Simulation summary

When MnNi2SnS6 [Cm] (+3% biaxial strain in the (001) plane) is calculated with DFT-LDA, the calculated band-gap energy is 0.00 eV. When K2RbBiCl6 [Fm-3m] is calculated with HSE06 hybrid DFT, the calculated band-gap energy is 4.78 eV. We ran HSEsol on ordered In0.5Al0.5N [P3m1] (under biaxial strain of +1% in the (0001) plane) and found that its calculated band-gap energy is 1.92 eV. As measured, In0.5Al0.5N (alloy, wurtzite, P63mc) has an optical gap of 2.56 eV (film, sputtered on sapphire, degenerate n-type 10^20-10^21 cm-3, Burstein-Moss shifted). When ordered Ga0.25Al0.75N [P-43m] (at p = 8 GPa) is calculated with GW (G₀W₀@PBE), the calculated band-gap energy is 4.82 eV. Experimentally, Ga0.25Al0.75N (alloy, wurtzite, P63mc) has a band gap of 5.25 eV (film, 300 K, deep-UV photoluminescence).